DFT results

Formula  Method  a-axis length [Å]  Lattice constant b [Å]  c-axis length [Å]  Crystal density [g/cm3]  Mean nearest-neighbor separation [Å]  Angle β between the conventional lattice vectors a and c [deg]  measured
parkerite (Ni3Bi2S2)  DFT-PBE  11.15  8.129  8.019  8.341  2.346  133.9  a = 11.066, b = 8.085, c = 7.965 Å (powder and single-crystal X-ray diffraction, on the paper's own axes); Ni3Bi2S2 (parkerite, Pmc21): density = 8.4 g/cm³